Simulation summary

Compound	Symmetry	Theory	Average volume per atom [Å³ per atom]	experiment
Eu2Au3In4	P-62m	DFT-r2SCAN	24.4	volume 24.29 Å³/atom (diffraction)